Calculated properties

LaAuN in C2/m was studied in r2SCAN+rVV10, where its formation energy equals -0.95 eV/atom. Cr4GaB4 in Immm was studied in PBE, where its formation energy equals -0.42 eV/atom. Al3SiO5N in P1 was studied in r2SCAN, where its formation energy equals -2.76 eV/atom. Within r2SCAN, potassium tetrafluoronickelate (K2NiF4) in I4/mmm is found to have a formation energy of -2.74 eV/atom. body-centered cubic elemental mercury was studied in r2SCAN, where its formation energy equals -0.01 eV/atom. RbYV2O6 in P4/mmm was studied in r2SCAN+U, where its formation energy equals -2.87 eV/atom. Li2Ca in P6/mmm was studied in r2SCAN, where its formation energy equals 0.05 eV/atom. Measurements on Li2Ca (P63/mmc) find a formation enthalpy of -8.701 kJ/mol (solution calorimetry in liquid Sn). Within PBE, Hf4Ni7Sn6 in Im-3m is found to have a formation energy of -0.31 eV/atom.